RbNaTe (P4/nmm)
functional: PBEsol+D3(BJ)+SOC
remark: doubtful
orientationally averaged effective hole mass (harmonic average): 0.878 m_0

Mg₃Sn₃S₄Se₂ (P3m1)
functional: HSE06
DOS near E_F (about ±0.4 eV): 0.079 states/eV per atom

CdBeSSe (Pmn2₁), (001) biaxial strain, ε_∥ = +2.4%, ε_⊥ = 0
functional: HSE06
calculated lowest direct bandgap: 2.841 eV

Sb₃ScSe₂S₂Te₂ (Cm)
functional: rVV10
remark: doubtful
orientationally averaged effective hole mass (harmonic average): 1.177 m_0

CoPd₅ (Cmmm)
functional: r2SCAN
calculated electronic band gap: 0.0 eV

V3Te2 (I4/mmm)
functional: LDA
lowest optical phonon frequency at Γ (imaginary shown as negative): 43.31 cm^-1

RbLiTeI₆ (P312)
functional: PBEsol+D3
remark: doubtful: it relaxed to a cell whose proportions differ from the given one's by over 8%
calculated electronic band gap: 1.5 eV

SrP₄ (P2₁/c)
functional: HISS
calculated lowest direct bandgap: 1.651 eV

cesium tin bromide (I4/mcm)
functional: r2SCAN
average volume per atom: 39 Å³ per atom

CsVOBrCl₃ (P1)
functional: r2SCAN+D3(BJ)-ATM
remark: doubtful
orientationally averaged effective hole mass (harmonic average): 3.021 m_0

KNaRbIrH₆ (F-43m)
functional: HSE06
calculated lowest direct bandgap: 4.906 eV

Rh₂Ni₂Mg₃In (Fmmm), +1.5% equibiaxial strain in (100)
functional: r2SCAN
maximum distance from Rh to its first-shell neighbors: 2.695 Å
strain perpendicular to the (100) plane: -1.399 %

wurtzite AlN (P63mc), +1.12% shear strain between [0001] and [11-20]
functional: PBEsol
strain energy: 0.455 meV per atom
shear stress τ: 1.249 GPa

dimanganese nitride (P6₃/mmc), +2.4% equibiaxial strain in (0001)
functional: OFR2
calculated electronic band gap: 0.0 eV

Co₃CuAl₂ (P4mm), +1.5% equibiaxial strain in (001)
functional: PBEsol
lowest optical phonon frequency at Γ (imaginary shown as negative): 140.8 cm^-1

NaBiSSe (R3m)
functional: PBEsol
average volume per atom: 25 Å³ per atom

PtCl₃I (C2/m)
functional: r2SCAN+D3(BJ)
average volume per atom: 25 Å³ per atom

CoAu₂AgIn (P3m1)
functional: PBEsol
magnetization M: 0.3 Bohr magnetons per atom

YScIn₂N₄ (P4mm), +1% equibiaxial strain in (001)
functional: PBEsol
remark: doubtful: two programs disagree under PBEsol
lowest optical phonon frequency at Γ (imaginary shown as negative): 29.02 cm^-1

L21 TiRu₂Sn
functional: PBEsol+DMFT
highest long-lived on-site d-electron moment in the paramagnetic (PM) phase: 0.020 μ_B
instantaneous d-shell moment (maximum over sites): 1.506 μ_B

MgCdS₂ (R-3m)
functional: GW (G0W0 from r2SCAN)
calculated electronic band gap: 2.8 eV

B2 ruthenium aluminide, -3.6% uniaxial deformation along [001], cell otherwise fixed
functional: PBEsol
ρ(300 K): 6 uOhm cm
expt.: unstrained RuAl (Pm-3m): resistivity = 14.3 μΩ cm (polycrystal, 300 K, van der Pauw)

HfTa₂NbC₄ (Pmmm), using the VTa₂NbC₄ cell parameters
functional: PBEsol
DOS near E_F (about ±0.2 eV): 0.294 states/eV per atom

Bi2Ti4O11 (C2/m)
functional: r2SCAN
average volume per atom: 12 Å³ per atom
expt.: volume = 12.24 Å³/atom (diffraction)